formula & space group & system & experiment & theory & remark & result \\
\hline
In4SnBi4 & I4/m & - & - & r2SCAN+rVV10 & - & net magnetization 0.00 μB/atom \\
Ba$_{2}$SmSbO$_{6}$ & Fm$\bar{3}$m & - & density = 6.901 g/cm³ & r2SCAN+rVV10 & - & ρ 6.93 g/cm3; ΔE vs. competing phases -100 meV atom⁻¹ \\
BiSbSeBr & R$\bar{3}$m & temperature: 300 & - & HSE06+D3 & - & relative weight of the four-phonon channel in the scattering of phonons that carry heat, from HSE06-based Boltzmann transport at room temperature 14.1 %; phonon MFP at 50% of cumulative κ$_{L}$ at room temperature from the HSE06 Boltzmann transport equation 17.8 nm \\
Bi3Sb & R3m & - & - & r2SCAN & - & hyperbolic window width ΔE 0.00 eV; chroma √(a*² + b*²) 1; CIE L* 94; colour coordinate a* 0.00; b* value 0.0; solar absorptance of a flat surface 20 % \\
Ti$_{4}$MoC$_{5}$ & R$\bar{3}$m & - & - & r2SCAN & - & G-modulus 206.9 GPa; modulus of elasticity 499 GPa \\
MgP$_{4}$ & P2$_{1}$/c & - & - & a thermal average over PBEsol's bands (fitted to HSE06's) & - & electron conductivity effective mass (HSE06) 0.485 m₀; conductivity effective mass of holes from the HSE06 band structure 0.488 m₀ \\
AgZnGaS3 & I-42d & - & - & HSE06 & - & net magnetization 0.00 μB/atom \\
HfSiS & P4/nmm & - & - & r2SCAN & - & intermediate principal plasma energy normalized to the largest 1; solar absorptance of a flat surface 54 %; visible light transmission (VLT) at 10 nm film thickness 33 %; −ε$_{1}$/ε$_{2}$ at 633 nm 0.00; optical reflectivity at a wavelength of 633 nm 44 %; reflectance difference between polarizations at 633 nm 5 points \\
Ca$_{3}$Ru$_{2}$O$_{9}$ & P$\bar{1}$ & - & - & r2SCAN & - & net magnetization 0.00 μB/atom \\
Ho3Cu3Sb4 & I-43d & - & - & r2SCAN & 4f moments left out & net magnetization 0.00 μB/atom \\
beta-Mg$_{2}$V$_{2}$O$_{7}$ & - & - & - & r2SCAN, Reuss's bound at 300 K & - & bulk modulus in the Reuss approximation at room temperature from the r2SCAN meta-GGA 74.3 GPa \\
Mg$_{4}$CdSe$_{5}$ & Cmc2$_{1}$ & - & - & r2SCAN & - & cell volume per atom 26.8 Å³ per atom \\
chalcopyrite BeSiAs$_{2}$ & I$\bar{4}$2d & - & - & G0W0@r2SCAN (with r2SCAN's spin-orbit coupling added) & - & smallest direct bandgap in single-shot GW (G₀W₀) with spin–orbit effects 1.87 eV; computed G0W0+SOC direct–fundamental gap difference 0.05 eV \\
La$_{3}$CS$_{2}$ & C2/m & - & - & r2SCAN & - & G-modulus 49 GPa; modulus of elasticity 124 GPa \\
BaZrN2 & P4/nmm & - & - & AMSET (on r2SCAN's bands) & - & electron drift mobility in the photodiode 60.3 cm2/V·s; photodiode hole mobility μ$_{h}$ 28.1 cm2/V·s \\
K$_{2}$HgGeTe$_{4}$ & I$\bar{4}$2m & (100) face & - & r2SCAN & - & surface energy 0.21 J m-2 \\
Rb$_{2}$LiScCl$_{6}$ & Fm$\bar{3}$m & - & - & HSE06 & - & computed lowest direct bandgap 5.35 eV \\
ScGaO$_{3}$ & P6$_{3}$cm & - & - & r2SCAN & without LO-TO splitting & highest-frequency Γ mode without LO–TO splitting 718 cm-1 \\
Nb8Ru & I4/mmm & - & - & r2SCAN with the coupling to phonons & - & electronic heat capacity coefficient calculated with r2SCAN, after any correction for spin-orbit interaction 33.60 mJ/(mol K²) \\
LaMoO$_{4}$ & P2$_{1}$/c & - & - & r2SCAN+rVV10 & - & cell volume per atom 13.2 Å³ per atom \\
Hf$_{8}$GeSi$_{7}$ & P$\bar{1}$ & - & - & r2SCAN & - & net magnetization 0.00 μB/atom \\
NaTl$_{3}$Th$_{2}$Te$_{6}$ & C2/m & (001) face & - & r2SCAN+rVV10 & may be polar & surface energy 0.69 J m-2 \\
Ba2PCl & R-3m & - & - & PBEsol, with HSE06's band energies & - & acoustic-mode share of the resistance to electron transport, to the nearest 5 percent 0.00 %; electron transport relaxation time τ$_{e}$ 10 fs; electron mobility μ$_{e}$ along the most favorable axis, from full electron–phonon matrix elements 34 cm2/V·s; magnitude of the Seebeck coefficient at an electron concentration of 10¹⁸ cm⁻³ in that model 480 μV K⁻¹; HSE06 electron DOS effective mass 1.15 m₀; in-plane (basal) mobility of electrons in a uniaxial crystal 34 cm2/V·s \\
TiNb$_{2}$C$_{2}$ & C2/c & - & - & r2SCAN & - & G-modulus 100 GPa; modulus of elasticity 258 GPa \\
CaPo & Fm$\bar{3}$m & temperature: 300, grain: 50, mass of: Ca, mass: 137.3 & - & Boltzmann equation in r2SCAN, with Ca's mass set to 137.3 & - & orientationally averaged lattice thermal conductivity κ$_{lat}$ with boundary scattering in 50 nm grains and the mass of one element changed (r²SCAN-BTE, T = 300 K) 3.64 W m⁻¹ K⁻¹ \\
Ni$_{5}$Zn$_{2}$Sb & I4/mmm & - & - & r2SCAN & - & ρ 9.38 g/cm3; ΔE vs. competing phases 27 meV atom⁻¹; cohesive energy (E$_{coh}$) 3.76 eV per atom; electronic DOS g(E$_{F}$) 0.52 per eV per atom \\
ScHf$_{5}$Si$_{4}$ & P4/m & - & - & r2SCAN & - & largest atomic magnetic moment 0.16 Bohr magnetons; magnetic polarization J 0.05 T; spin polarization ratio at the Fermi energy (absolute value) 1 % \\
CaTi$_{2}$N$_{3}$ & Immm & - & - & isotropic Eliashberg theory in r2SCAN & - & isotropic Migdal–Eliashberg critical temperature 0.4 K \\
zincochromite (ZnCr$_{2}$O$_{4}$) & - & - & bulk modulus = 183.1 GPa (spinel) & PBEsol, Reuss's bound at 300 K & - & Reuss lower bound on the bulk modulus at room temperature from GGA-PBEsol 189.8 GPa \\
BiCuO$_{2}$ & P2$_{1}$/m & - & - & rev-vdW-DF2 & - & cell volume per atom 16.4 Å³ per atom \\
Ti$_{4}$NbN$_{4}$ & I4/m & - & - & PBEsol & - & G-modulus 153 GPa; modulus of elasticity 385 GPa \\
MnFe$_{5}$ & Amm2 & - & - & r2SCAN+DMFT at 600 K with a fixed double counting, paramagnetic, with an assumed rate for phonons & - & DMFT resistivity at 600 K 73 uOhm cm; S(600 K) from paramagnetic DMFT -3 μV K⁻¹ \\